Q: What does r2SCAN give for calcium carbonate (P6322, no. 182)?
A: The net magnetization is 0.00 μB/atom.

Task: estimate the r2SCAN result for LaZn (Pnma, no. 62).
Answer: ρ 6.44 g/cm³, ΔE vs. competing phases 30 meV/atom, cohesion energy 3.00 eV atom⁻¹ and DOS at the Fermi level 0.59 per eV per atom

Task: estimate the PBE result for Cs4SrMnS4 (I222).
Answer: maximum local magnetic moment 4.05 Bohr magnetons, saturation magnetization 0.00 T and magnetic energy difference ΔE = E_other − E_FM (lowest-energy other order) -2 meV per magnetic atom

Q: What does the RPA on formation and cohesion (on PBEsol's orbitals) give for Li2Tl (Cmcm, no. 63)?
A: The RPA formation energy is -0.24 eV atom⁻¹ and the cohesive energy in the random-phase approximation is 1.93 eV atom⁻¹.

Task: estimate the r2SCAN result for Sr2SnO4 (P42/ncm).
Answer: atomic volume 14.9 Å³ per atom

Q: What does r²SCAN+rVV10 give for MgVO3 (R-3, no. 148)?
A: The maximum local magnetic moment is 0.72 Bohr magnetons and the saturation magnetization is 0.00 T.

Q: What does r²SCAN+rVV10 give for TlAgMn2Te4 (Imma, no. 74)?
A: The atomic volume is 26.1 Å³ per atom.

Task: estimate the optB86b-vdW result for Pd2TeCl2 (Imm2, no. 44).
Answer: ρ 6.08 g/cm³, ΔE vs. competing phases 118 meV/atom and DOS at the Fermi level 0.22 per eV per atom

Q: What does HSE06 give for NaAsSe2 (Cc, no. 9)?
A: The computed E_g^dir is 1.78 eV.
Measurements on NaAsSe2 (Pc) find a band gap of 1.75 eV (powder, optical absorption edge).

Task: estimate the r2SCAN result for Ni6Ge2P (P-62m, no. 189).
Answer: ρ 8.50 g/cm³, ΔE vs. competing phases -18 meV/atom, cohesion energy 4.72 eV atom⁻¹ and DOS at the Fermi level 0.21 per eV per atom

Q: What does PBE give for CsCl-type GdCu?
A: The bulk modulus B_0 is 65 GPa.

Q: What does PBE give for Ti5Ga3 (I4/mcm)?
A: The atomic volume is 16.4 Å³ per atom.
Experiment gives Ti5Ga3 (P63/mcm) a volume of 16.55 Å³/atom (diffraction).

Q: What does HSE06 give for Be3H4ClF (P1, no. 1)?
A: The atomic volume is 11.0 Å³ per atom.

Q: What does r²SCAN+rVV10 give for Ni(NH3)2Br2 (Cm, no. 8)?
A: The ρ is 3.16 g/cm³, the ΔE vs. competing phases is 45 meV/atom and the cohesion energy is 3.38 eV atom⁻¹.

Task: estimate the PBE result for Pr3Mg3Cu2Ag (P-62m, no. 189).
Answer: bulk modulus B_0 52 GPa

Q: What does anisotropic Eliashberg theory in PBEsol give for SnMo6S8 (R-3, no. 148)?
A: The superconducting critical temperature T_c (anisotropic Migdal–Eliashberg) is 9.6 K.
In experiments on SnMo6S8 (R-3), the superconducting temperature is 11.8 K (Chevrel phase).

Task: estimate the r²SCAN+rVV10 result for ScPaF8 (P4/mcc, no. 124).
Answer: heat of formation -4.11 eV atom⁻¹

Task: estimate the PBE result for Sr2CuO3 (Immm).
Answer: heat of formation -2.08 eV atom⁻¹

Q: What does r2SCAN give for Cs3NaMo2O8 (P-3m1, no. 164)?
A: The net magnetization is 0.00 μB/atom.

Task: estimate the r2SCAN result for ZrV2Be2B2 (Cmmm, no. 65).
Answer: net magnetization 0.00 μB/atom

Q: What does r²SCAN+rVV10 give for Na3Lu2Cl9 (P1)?
A: The heat of formation is -2.41 eV atom⁻¹.

Task: estimate the PBE result for NaBiSe2 (Fd-3m).
Answer: ρ 5.88 g/cm³, ΔE vs. competing phases -62 meV/atom and cohesion energy 2.95 eV atom⁻¹
Experimentally, NaBiSe2 (NaCl type, disordered cations, Fm-3m) has a density of 6.4 g/cm³ (powder, pycnometer).

Task: estimate the r2SCAN result for CsRbMg2F6 (Fm-3m, no. 225).
Answer: computed VBM–CBM gap 7.92 eV

Q: What does r²SCAN+D4 give for BiHgOS (C2/m, no. 12)?
A: The heat of formation is -0.74 eV atom⁻¹.

Q: What does r²SCAN+U give for Fe2CrMoO6 (R3, no. 146)?
A: The atomic volume is 10.5 Å³ per atom.

Task: estimate the r²SCAN+U+rVV10 result for MnTiBr5 (C2/m).
Answer: computed VBM–CBM gap 1.89 eV

Task: estimate the r²SCAN+rVV10 result for RbLuSe2 (R-3m, no. 166).
Answer: ρ 6.01 g/cm³, ΔE vs. competing phases -187 meV/atom and cohesion energy 4.68 eV atom⁻¹

Task: estimate the r2SCAN result for RbLi3BeO3 (Aem2, no. 39).
Answer: net magnetization 0.00 μB/atom

Q: What does r2SCAN give for ordered Mg0.5Cd0.5S (F-43m, no. 216)?
A: The electronic contribution to the dielectric constant from r2SCAN is 4.54.

Q: What does r²SCAN+rVV10 give for Pd2As (P-62m)?
A: The computed VBM–CBM gap is 0.00 eV.
As measured, Pd2As (P-62m) has a band gap of 0 eV (Fe2P type (C22), a metal, no gap).

Task: estimate the r2SCAN result for ThMnCo4 (F-43m).
Answer: maximum local magnetic moment 3.95 Bohr magnetons, saturation magnetization 1.24 T, absolute DOS spin polarization at E_F 82 % and magnetic energy difference ΔE = E_other − E_FM (lowest-energy other order) 67 meV per magnetic atom

Task: estimate the DD-r²SCANH with spin-orbit coupling result for CaAgBr3 (P-3m1, no. 164).
Answer: computed VBM–CBM gap 4.24 eV